Simulation summary

According to GGA-PBEsol, MoSiC2 (P-4m2) has an elastic constant C33 of 354.5 GPa, an elastic constant C44 of 63.00 GPa and a Poisson's ratio (Hill average) of 0.363. At the GAM level, the (100) surface of Cs2SnBr4I2 (I4/mmm) (15.9 Å film) shows an electron affinity of 5.0 eV. At the r2SCAN meta-GGA level, substitutional Mn on the vanadium site in alpha-V2O5 (dopant: Mn, 25%) (remark: doubtful) shows a calculated widest gap near the Fermi level of 0.762 eV. Measurements on undoped V2O5 (Pmmn) find an optical gap of 2.31 eV (powder, diffuse reflectance). According to GGA-PBEsol, the (10-10) surface of CaMgCu (P-62m) (13.0 Å film) has a work function of 2.9 eV.